First-principles data

compound, space group, method, atomic volume [Å3/atom], experiment
Ag1 Mn1 O1 Se1, "P4/nmm, no. 129", DFT-r2SCAN, 18.9, -
Br1 Cs1 F2 Tl2, "P21/m, no. 11", r2SCAN+rVV10, 29.0, -
Co1 La3 Zn1, "C2/m, no. 12", DFT-r2SCAN, 26.7, -
Au1 K1 Se1, "Cmcm, no. 63", r2SCAN+rVV10, 28.5, volume = 29.27 Å³/atom (diffraction)